Calculated properties

Crystal & Space group & Case & Method & V/N [Å3/atom] & measured \\
\hline
Al3GaO6 & Cm, monoclinic & under biaxial strain of -0.75% in the (001) plane & PET-MAD-S 1.6 (machine-learned potential) & 9.6 & - \\
InYOSe & R3m, rhombohedral & - & PBEsol & 22.6 & - \\
Nb2TaZrN4 & Pmm2, orthorhombic & under biaxial strain of -1% in the (001) plane & PET-MAD-S 1.6 (machine-learned potential) & 10.8 & - \\
GdCuSb2 & P4/nmm & - & PBE & 23.4 & - \\
chalcopyrite AlAgSe2 & - & - & LDA & 23.8 & volume 23.83 Å³/atom (diffraction) \\
RuMo2 & Fm-3m, cubic & at 3 GPa & PET-OMat-S (machine-learned potential) & 17.6 & - \\
RuAlLa2O6 & P4/mmm, tetragonal & at 3 GPa & LDA & 11.0 & - \\
ZnCdCl4 & C2/m, monoclinic & - & PET-MAD-S 1.6+D3(BJ) (machine-learned potential) & 22.9 & - \\